DFT results

At the GGA-PBEsol level, AlB3Sb4 in No. 160 shows a volume of 20 Å³/atom. At the GAM level, Ge2N2O in No. 36 shows a volume of 14 Å³/atom. As measured, it has a volume of 13.68 Å³/atom (diffraction). According to r²SCAN, M-type LuTaO4 in C2/c (-2.4% biaxial strain in the (001) plane) has a volume of 12 Å³/atom. Experiment gives unstrained LuTaO4 (P2/c) a volume of 11.92 Å³/atom (diffraction). According to r²SCAN, WRu2Zn in Fm-3m has a volume of 14 Å³/atom. At the PBEsol+D3 level, CdP2Pb in No. 122 shows a volume of 26 Å³/atom. According to r²SCAN, Al2PSb in No. 156 (uniaxial [11-20] strain of +3%) has a volume of 25 Å³/atom. According to GGA-PBEsol, Ba2HfZrO6 in P4/mmm (-2.4% biaxial strain in the (001) plane) has a volume of 14 Å³/atom. According to r²SCAN, Al2BiGa2P3 in No. 156 has a volume of 23 Å³/atom. According to PET-OMAD-S (machine-learned potential), AlFLi2O2 in No. 164 has a volume of 8 Å³/atom. At the GGA-PBEsol level, SrAl2Ge2O8 in P-3 shows a volume of 15 Å³/atom. At the LDA level, Pb2SSe in No. 12 shows a volume of 26 Å³/atom. At the PBEsol+D3 level, CdMg3S2Te3Zn in No. 8 (-0.8% (001) biaxial strain) shows a volume of 27 Å³/atom.